Computed values

crystal & symmetry & case & method & theoretical minimum direct energy gap [eV] & lab value \\
\hline
CdZnSi2O6 & R3 & +1.5% biaxial strain in the (0001) plane & GLLB-SC & 5.276 & - \\
ordered In$_{0.5}$Al$_{0.5}$P$_{0.5}$As$_{0.5}$ & Pmm2 & - & GW (G₀W₀@PBE) & 1.823 & - \\
Cs$_{4}$TiSnCl$_{12}$ & P4/mmm & - & GLLB-SC & 4.125 & - \\
KTlBr$_{2}$ & P$\bar{3}$m1 & - & RPBE & 3.481 & - \\
ordered Sn$_{1.5}$Ge$_{0.5}$SiN$_{4}$ & Imm2 & - & HSE06@PBE & 2.054 & - \\
InAl$_{2}$BAs$_{4}$ & R3m & - & HSE06 & 0.208 & - \\
w-boron nitride & P6$_{3}$mc & (0001) biaxial strain, ε = -1.5% & B3PW91 & 10.22 & BN (hexagonal (h-BN), P63/mmc): smallest direct gap = 6.4 eV (film, 300 K, photocurrent spectroscopy) \\
tin(IV) nitride & I$\bar{4}$3d & - & r2SCAN & 0.470 & Sn3N4 (γ, spinel, Fd-3m): band gap = 1.55 eV \\
InAl2Sb3 & P1 & +3% uniaxial strain along [001] & r2SCAN0 & 2.232 & - \\
ordered Sn$_{0.25}$Si$_{0.75}$C & P$\bar{4}$3m & +1.6% [111] uniaxial strain, lateral dimensions fixed & HSE06@PBE & 2.479 & - \\
ordered Mg$_{0.5}$Cd$_{0.5}$Ge$_{0.5}$Si$_{0.5}$O$_{3}$ & R3 & (0001) biaxial strain, ε = +1.5% & PBE0@PBE & 5.563 & - \\
indium sesquioxide & R3m & - & GW (G₀W₀@PBE) & 1.414 & In2O3 (cubic, Ia-3): band gap = 2.8 eV \\